cubic barium tin oxide (Pm-3m, no. 221) / G0W0+BSE / BSE refractive index at 589 nm 2.093 [measured: refractive index 1.92 (cubic perovskite, single crystal, at 1800 nm)]
orthorhombic Hg2Cd2SeTe3 (Fmm2, no. 42) / r2SCAN / formation energy from the elements -0.40 eV per atom
trigonal Ta5MoCN5 (P3m1, no. 156) / SevenNet-0 (machine-learned potential) / elastic tensor component C44 98.10 GPa / Poisson's ratio νH in the Hill approximation 0.323 / longitudinal wave velocity of the polycrystalline aggregate 5.936 km s⁻¹ / speed of sound (shear waves, polycrystal) 3.038 km s⁻¹ / θD from elastic constants 456.5 K
orthorhombic indium (Cmcm, no. 63) / LDA / N(E) within ~0.4 eV of EF 0.449 states/eV per atom / orientationally averaged unscreened plasma frequency 10.42 eV / direction-averaged ρλ 7.048 10⁻¹⁶ Ω m² [measured: In (I4/mmm): plasma energy 10.9 eV (unrestricted Drude plus two-Lorentz fit)]
YNbO4 (Cmmm) / MACE-MPA-0 (machine-learned potential) (remark: without LO-TO splitting) / highest optical phonon frequency at Γ 742 1/cm [measured: YNbO4 (M fergusonite (monoclinic), C2/c): highest zone-centre phonon 832 cm⁻¹ (Raman-active modes only, Raman spectroscopy)]
C40 CrSi2 (P6222), -2% biaxial strain in the (0001) plane / PET-MAD-S 1.6 (machine-learned potential) / min. optical phonon freq. at Γ (imag. as negative) 214.5 1/cm
orthorhombic NbCoMo4 (Cmm2, no. 35), +0.8% biaxial strain in the (001) plane / HISS / N(E) within ~0.2 eV of EF 0.473 states/eV per atom / E_strain 2.959 meV/atom / mean in-plane stress σ∥ (positive = tensile) 3.895 GPa
monoclinic Mo2GeSi3 (C2, no. 5), on the lattice of Ti2GeSi3 / r²SCAN+rVV10 / N(E) within ~0.2 eV of EF 0.111 states/eV per atom
TaAu5 (C2/m), at 12 GPa / HSE06 / N(E) within ~0.2 eV of EF 0.303 states/eV per atom
10H-zinc sulphide, +0.75% biaxial strain in the (11-20) plane / DD-r²SCANH / calculated band gap 3.88 eV [measured: unstrained ZnS (sphalerite, F-43m): band gap 3.54 eV (298 K)]
AgCuSb (F-43m), -4.5% biaxial strain in the (001) plane / LAK / V/N 20.5 Å^3/atom
orthorhombic hafnium germanate (Cmmm, no. 65), +3% biaxial strain in the (001) plane / PBEsol (remark: without LO-TO splitting) / highest optical phonon frequency at Γ 743 1/cm
tetragonal TiNb2Ru3 (P4/mmm, no. 123) / PET-OMAD-S (machine-learned potential) (remark: without LO-TO splitting) / highest optical phonon frequency at Γ 290 1/cm
rhombohedral Na2TaBiO6 (R3, no. 146), +1.6% biaxial strain in the (10-10) plane / PBEsol / static k value 52.6
Sc2SSe2 (Immm), -1.5% biaxial strain in the (001) plane / HSE06 / calculated minimum direct band gap 1.752 eV
monoclinic KRbSrZn2Se4 (Cm, no. 8) / optB88-vdW / mh* (harmonic average over directions) 0.764 m_e
tetragonal YAu2 (I4/mmm, no. 139) / PET-OMAD-S (machine-learned potential) / V/N 20.1 Å^3/atom
cubic beryllium telluride (F-43m, no. 216), +2.25% shear strain between [110] and [001] / PBEsol / calculated band gap 1.73 eV [measured: unstrained BeTe (zinc blende, F-43m): band gap 2.8 eV (300 K, indirect, optical reflection)]
tetragonal Cu4As (I4/m, no. 87) / r²SCAN+D3(BJ) / V/N 12.2 Å^3/atom
monoclinic TaIr5 (C2/m, no. 12) / r²SCAN+rVV10 / N(E) within ~0.2 eV of EF 0.802 states/eV per atom
monoclinic CuCdAlSe3 (Cm, no. 8) / PBEsol / bulk modulus B 64 GPa
tetragonal Ti3CoRh2 (P4/mmm, no. 123) / PBEsol / V/N 13.9 Å^3/atom
Mg4CuAg (P4/mmm) / PBEsol / bulk resistivity at room temperature 4.8 μΩ·cm
trigonal W3MoC2Si2 (P3m1, no. 156) / PBEsol / density ρ 11.93 g cm⁻³ / average nearest-neighbor distance 2.245 Å / cell length a 3.087 Å / c lattice constant 12.27 Å / average of the 3 shortest interatomic distances from the Mo site 2.121 Å
tetragonal AuSbSn (P4/nmm, no. 129) / vdW-DF-C09 / formation energy from the elements 0.07 eV per atom
tetragonal Hf2Mo (I4/mmm, no. 139), on the lattice of Ti2Mo / PBEsol+DMFT / largest long-lived d-shell local moment in the paramagnetic state 0.150 Bohr magnetons / largest instantaneous d-shell magnetic moment 1.706 Bohr magnetons / effective mass enhancement 1.051
rhombohedral GaAlSb2 (R3m, no. 160), +1.2% biaxial strain in the (0001) plane / WC / E_strain 2.680 meV/atom / mean in-plane stress σ∥ (positive = tensile) 1.344 GPa
Sc3AgIn2 (P4/mmm) / PET-OMat-S (machine-learned potential) / elastic tensor component C44 56.20 GPa / Poisson's ratio νH in the Hill approximation 0.283 / longitudinal wave velocity of the polycrystalline aggregate 4.409 km s⁻¹ / speed of sound (shear waves, polycrystal) 2.425 km s⁻¹ / θD from elastic constants 287.7 K
cubic Ba2IrNiO6 (Fm-3m, no. 225) / PET-OMat-S (machine-learned potential) (remark: without LO-TO splitting) / highest optical phonon frequency at Γ 698 1/cm
tetragonal V2SiO5 (I41/amd, no. 141) / r2SCAN (remark: without LO-TO splitting) / highest optical phonon frequency at Γ 979 1/cm
tetragonal HfZr3O8 (I-42m, no. 121) / r2SCAN / calculated minimum direct band gap 4.777 eV
orthorhombic In3Ga2P3As2 (Imm2, no. 44) / HISS / calculated minimum direct band gap 1.637 eV